Simulation summary

Compound & Space group & Case & experimental value & Theory & Remark & Result \\
\hline
Rb$_4$PdPtC$_4$ & No. 12 & (010) facet, 10.7 Å film & - & PBEsol & - & E$_{surf}$ 0.33 J/m^2 \\
Pb3Sn2Se3S2 & Cm & - & - & LAK & doubtful: it includes the strain energy of another functional's geometry & ΔE$_{mix}$ vs. C2/m Pb$_3$Sn$_2$S$_5$ and C2/m Pb$_3$Sn$_2$Se$_5$ -15.20 meV/atom \\
AlB$_3$P$_4$ & No. 215 & - & - & PBE+D3(BJ) & - & theoretical maximum bandgap in the neighbourhood of the Fermi energy 0.952 eV; theoretical E$_{gap}$ (HOMO-LUMO) 0.952 eV \\
ordered Ba$_{0.5}$Sr$_{0.5}$NbO$_3$ & No. 139 & hydrogen replacing oxygen, 1 in 18 & - & PBE & - & electronic DOS in a window of about ±0.4 eV centered on the Fermi energy 0.312 states/eV per atom \\
HfSrSi3O9 & P-6c2, #188 & - & - & PBEsol & - & m$_e$* 0.49 mₑ \\
WMoS4 & Cm & - & - & PBE+D3(BJ) & - & unit cell dimension a 12.15 Å; lattice constant b 3.155 Å; unit-cell parameter c 5.465 Å; volumetric mass density 6.540 g/cm^3; average nearest-neighbour interatomic distance 2.402 Å; conventional unit-cell parameter β 98.63 deg \\
monoclinic CoGe & C2/m & (100) surface, 17.1 Å film & - & PBEsol & - & average nearest-neighbour interatomic distance 2.356 Å; separation of the film's two opposite outermost atomic planes 15.74 Å; minimum distance between any two atoms 2.287 Å \\
Ga$_6$PN$_5$ & No. 8 & - & - & r2SCAN & - & V/N 13.1 A^3/atom \\
Ge5Si3 & P3m1 & As substituting for Ge (site 2 of 5), 1 in 20 & - & MACE-MPA-0 (machine-learned potential) & - & substitutional energy 0.01 eV \\
ZrWC & No. 156 & (11$\bar{2}$0) facet, 7.9 Å film & - & r2SCAN & doubtful: it includes the strain energy of another functional's geometry & E$_{surf}$ 2.76 J/m^2 \\
chalcopyrite CuGaS2 & I-42d & (110) surface, 9.4 Å film & - & r2SCAN & - & CBM depth below vacuum 3.74 eV \\
face-centered cubic Pt & - & - & bulk modulus = 278 GPa & SevenNet-l3i5 (machine-learned potential) & - & bulk elastic modulus 248 GPa \\